Simulation summary

* cubic RbCdBr$_{3}$ (#221): DFT-PBEsol mean atomic volume 32.4 Å³/atom
* orthorhombic BaSiO$_{3}$ (#38), +2% (001) biaxial strain: rigid-ion Morse (force field) mean atomic volume 13.8 Å³/atom
* cubic NaBaNbBiO$_{6}$ (#216), under 8 GPa: DFT-PBEsol mean atomic volume 13.8 Å³/atom
* orthorhombic ordered Zr$_{0.5}$Ti$_{0.5}$Ge (#51): DFT-PBE mean atomic volume 17.8 Å³/atom
* orthorhombic Cd$_{2}$MnO$_{3}$ (#71): PBE+U mean atomic volume 12.9 Å³/atom
* trigonal CaZn$_{2}$Sb$_{2}$ (#164), -1.5% (0001) biaxial strain: DFT (LDA) mean atomic volume 23.5 Å³/atom; vs experimental value: unstrained CaZn2Sb2 (P-3m1): volume 25.50 Å³/atom (diffraction)
* 211 MAX phase Nb$_{2}$AlC, -2% (11$\bar{2}$0) biaxial strain: PET-OMat-S (machine-learned potential) mean atomic volume 14.4 Å³/atom
* monoclinic PdCrO$_{2}$ (#12), -1% (001) biaxial strain: DFT-PBEsol mean atomic volume 10.6 Å³/atom